r²SCAN run on PdNi4(10-11) surface [R-3m], film 8.9 angstroms in thickness finished: work function = 4.62 eV
PBE+D3(BJ) run on ordered W0.5Mo0.5SSe [Cm], nanosheet, 1 ML finished: formation energy = -0.69 eV per atom
r²SCAN+D3(BJ) run on ordered H2Mg0.5Cd0.5O2 [C2/m] finished: electron effective mass = 0.38 electron masses
RPBE run on rock-salt CdS [Fm-3m] finished: volume = 21.6 Å³ per atom; vs lab value: CdS (F-43m): volume = 24.81 Å³/atom (diffraction)
LDA run on ordered In0.625Ga0.125Al0.25P0.75As0.25 [Cm] finished: volume = 23.8 Å³ per atom
PBE run on InAlO3(11-20) surface [R3m], film 11.5 angstroms in thickness finished: electron affinity = 4.86 eV
HSEsol run on MoSeTe [P6_3mc], nanosheet, N = 2 layers finished: calculated smallest direct gap = 1.190 eV
vdW-DF run on NiCuSi [F-43m], Cu(Ni)× center, 24-atom simulation cell finished: density of states within about 0.4 eV of the Fermi level = 0.432 states/eV per atom
SevenNet-l3i5 (machine-learned potential) run on delafossite silver aluminate [R-3m] finished: volume = 11.4 Å³ per atom; vs lab value: AgAlO2 (P63/mmc): volume = 11.09 Å³/atom (diffraction)
r²SCAN run on hcp lanthanum finished: density of states within about 0.2 eV of the Fermi level = 1.723 states/eV per atom, mean Fermi velocity = 3.833 10⁵ m/s
PBEsol run on lutetium niobate(110) surface [I4_1/amd], film 5.0 angstroms in thickness finished: ionization energy = 7.44 eV
r²SCAN run on cesium hexafluorohafnate [P-3], V(Cs)× center, 27-atom simulation cell finished: calculated widest gap near the Fermi level = 8.340 eV, calculated gap between filled and empty levels = 0.000 eV
r²SCAN+SOC run on W2MoGe2Si4 [Imm2], As substituting for Si (next to 4 Ge, 1 Mo, 1 Si and 4 W), 1 in 12 finished: density of states within about 0.4 eV of the Fermi level = 0.166 states/eV per atom
PBE0@PBE run on corundum-type In2O3 [R-3c] finished: calculated band gap = 3.37 eV; vs lab value: optical gap = 3.7 eV (corundum (α))
PET-OMat-S (machine-learned potential) run on CdZn4SSe4 [Cm], Ga substituting for Zn (site 1 of 4), 1 in 12 finished: substitution energy = 0.99 eV
PBEsol run on Pb3Sn2S2Te3 [C2] finished: lattice constant a = 7.581 Å, lattice constant b = 21.85 Å, lattice constant c = 4.333 Å, density = 7.359 g/cm³, mean distance to the nearest neighbour = 2.997 Å, mean distance from S to its 6 nearest neighbours = 2.997 Å